DFT results

Q: What does r2SCAN give for monoclinic ZrSi₂N₄ (#6) (under uniaxial strain of -2.4% in the [010] direction) (remark: doubtful: the k-points may have missed a band edge, or a crossing of bands)?
A: The average electron effective mass is 1.12 m0.

Task: estimate the r2SCAN result for trigonal In₆NP₃Sb₂ (#156) (under uniaxial strain of -0.8% in the [1-100] direction).
Answer: avg. transverse strain εT 0.254 %

Q: What does PBEsol give for MgCdO2 (P4/mmm)?
A: The mean atomic volume is 11.5 Å³/atom.

Task: estimate the rev-vdW-DF2 result for trigonal InB₅N₃P₃ (#156).
Answer: E_form -0.28 eV atom⁻¹

Q: What does vdW-DF2 give for RbKCa2F6 (Fm-3m)?
A: The G_Hill is 27.20 GPa, the VRH Young's modulus is 69.30 GPa, the elastic stiffness c11 is 112.5 GPa, the elastic stiffness c12 is 20.33 GPa and the elastic stiffness c44 is 18.83 GPa.

Task: estimate the r2SCAN+D4 result for hexagonal GaBNAs (#187) (under uniaxial strain of +2% in the [11-20] direction).
Answer: minimum optical phonon frequency ω_min at the Γ point (imaginary modes negative) 58.86 cm⁻¹

Task: estimate the LDA result for orthorhombic ordered Ge₀.₅Si₀.₅O₂ (#65).
Answer: mean atomic volume 8.4 Å³/atom

Q: What does MACE-MPA-0 (machine-learned potential) give for Pt2GeSi (Pmc21) (+1.5% biaxial strain in the (001) plane)?
A: The E(ε) − E(0) is 4.703 meV per atom and the mean biaxial stress (tension positive) is 3.077 GPa.

Task: estimate the PBE+D3(BJ) result for rhombohedral AsSbSTe₂ (#160) (at 1 GPa).
Answer: a 3.995 angstrom, c-axis lattice parameter 28.08 angstrom, mass per unit volume 6.212 g/cm³, mean distance to the closest neighbouring atom 2.818 angstrom, shortest center-to-vertex distance in the Sb coordination polyhedron 2.834 angstrom and maximum first-shell bond length around antimony 2.947 angstrom

Q: What does optB88-vdW give for orthorhombic Ti₂Ta₂NbVC₆ (#38) (-4.5% axial strain along [001] at fixed cross-section)?
A: The calculated VBM–CBM gap is 0.00 eV.

Q: What does r2SCAN give for In4AsPSb2 (Pm) (remark: doubtful: it includes the strain energy of another functional's geometry)?
A: The E_form is -0.29 eV atom⁻¹.

When unstrained GaN (wurtzite, P63mc) is measured, the static permittivity is 9.
Q: What does PBEsol give for wurtzite GaN (P63mc) (+2.4% biaxial strain in the (11-20) plane)?
A: The εs is 11.1.

Experiment gives unstrained NiAl (Pm-3m) a volume of 11.96 Å³/atom (diffraction).
Task: estimate the PET-OMAD-S (machine-learned potential) result for β-NiAl (under uniaxial strain of +2% in the [111] direction).
Answer: mean atomic volume 11.9 Å³/atom

Task: estimate the PBE result for Ni2SiGe (Pmc21) (-1.5% uniaxial strain along [010]).
Answer: electronic density of states near the Fermi level (within about 0.2 eV) 0.289 states/eV per atom, E(ε) − E(0) 1.104 meV per atom and uniaxial normal stress (compression negative) -1.833 GPa

Q: What does HSE06+D3(BJ) give for a 2D sheet of Al₂NCl?
A: The calculated smallest direct gap is 3.542 eV.

As measured, unstrained LaAlO3 (Pm-3m) has a volume of 11.11 Å³/atom (diffraction).
Q: What does SevenNet-l3i5 (machine-learned potential) give for cubic LaAlO3 (Pm-3m) (-1.5% uniaxial strain along [111])?
A: The mean atomic volume is 11.0 Å³/atom.